How well do first-principles methods describe LuCuSn (P63mc)?

Lattice constant a. In the lab it is 4.464 Å (powder and single-crystal XRD). Calculations give 4.458 Å with r²SCAN and 4.428 Å with GGA-PBEsol.

Lattice constant c. Measurements give 7.09 Å (powder and single-crystal XRD). Calculations give 7.114 Å with r²SCAN and 7.013 Å with GGA-PBEsol.